{"formula": "Al₂Li₃Na₃F₁₂ garnet", "xc": "DFT (r2SCAN)", "volume [Å³/atom]": 10.9, "observed": "volume 11.13 Å³/atom (diffraction)"}
{"formula": "Ti3C2N", "sg": "P63/mmc", "xc": "DFT (r2SCAN)", "density [g/cm³]": 5.06, "cohesive energy [eV/atom]": 6.95, "states at Fermi level [per eV per atom]": 0.287}
{"formula": "rhombohedral uranium difluoride dioxide (UO₂F₂)", "sg": "No. 166", "xc": "r2SCAN+rVV10 with independent particles and HSE06's gap, where absorption reaches 1 per μm", "remark": "0.43 eV above the gap", "photon energy at which absorption reaches 1 per μm [eV]": 5.43}
{"formula": "OsRhAs2", "sg": "P21/m", "xc": "DFT (r2SCAN)", "logarithmic mean energy of the phonons that couple in r2SCAN [meV]": 7.5, "London penetration depth without defects in r2SCAN [nm]": 78, "coherence length without defects in r2SCAN [nm]": 161, "spread of the superconducting gap over the Fermi surface in r2SCAN [%]": 107, "product of λ and the phonons' mean square energy in r2SCAN [meV²]": 102}
{"formula": "NbCl4", "sg": "C2/m", "xc": "r2SCAN+rVV10", "static dielectric constant": 7.2}
{"formula": "monoclinic La₄N₂Se₃", "sg": "No. 15", "xc": "r2SCAN+rVV10", "density [g/cm³]": 6.01, "energy above competing phases [meV/atom]": -64, "cohesive energy [eV/atom]": 6.00}
{"formula": "SbSBr", "sg": "Pnma", "xc": "DD-r2SCANH with spin-orbit coupling", "excess of the least direct gap over the band gap by DD-r2SCANH [eV]": 0.15}
{"formula": "orthorhombic CeLiNH₂", "sg": "No. 63", "xc": "r2SCAN+rVV10", "density [g/cm³]": 4.41, "energy above competing phases [meV/atom]": 77, "cohesive energy [eV/atom]": 3.94}